formula  symmetry  experiment  theory  volume [A^3/atom]
Eu2PBr  R-3m  volume 30.39 Å³/atom (diffraction)  SevenNet-0 (machine-learned potential)  29.6